Computed values

r2SCANh run on lithium tungsten oxide (Li2WO4) (C2/m, no. 12) finished: volume = 10.5 Å³/atom; vs lab value: Li2WO4 (C2/c): volume = 10.36 Å³/atom (diffraction)
r2SCAN meta-GGA run on Mg6In2N (P4/mmm, no. 123) finished: volume = 18.9 Å³/atom
r2SCAN meta-GGA run on Ba2CdAs2 (Pm, no. 6) finished: volume = 32.3 Å³/atom; vs lab value: Ba2CdAs2 (Cmc21): volume = 32.18 Å³/atom (150 K, diffraction)
r2SCAN meta-GGA run on GeNbSe (P4/nmm, no. 129) finished: volume = 19.9 Å³/atom
r2SCAN meta-GGA run on TaVCS2 (Pnma, no. 62) finished: volume = 15.6 Å³/atom
r2SCAN meta-GGA run on wurtsalt ZnZrN2 (P3m1, no. 156) finished: volume = 12.3 Å³/atom
r2SCAN+rVV10 run on HfNiGe (F-43m, no. 216) finished: volume = 16.3 Å³/atom
r2SCAN+D4 run on HfTe (P4/nmm) finished: volume = 25.2 Å³/atom
r2SCAN meta-GGA run on In7As5S3 (R3m) finished: volume = 28.3 Å³/atom
DFT (PBEsol) run on Nb2MoSe (P4/nmm, no. 129) finished: volume = 17.8 Å³/atom
HSE06 hybrid DFT run on MnSeO4 (Cmcm) finished: volume = 13.4 Å³/atom; vs lab value: MnSeO4 (Pnma): volume = 13.39 Å³/atom (diffraction)
r2SCAN meta-GGA run on aluminium tantalate (AlTaO4) (C2/m, no. 12) finished: volume = 11.8 Å³/atom; vs lab value: volume = 11.73 Å³/atom (diffraction)
PBE0 run on NaAlSi8(CN2)6N8 (P2, no. 3) finished: volume = 13.5 Å³/atom
r2SCAN meta-GGA run on Ti12Ir2PtSi (Fm-3, no. 202) finished: volume = 15.7 Å³/atom
r2SCAN meta-GGA run on Na5Ca2N (R-3m) finished: volume = 31.5 Å³/atom
vdW-DF-cx run on RhSeBr (R3m, no. 160) finished: volume = 22.0 Å³/atom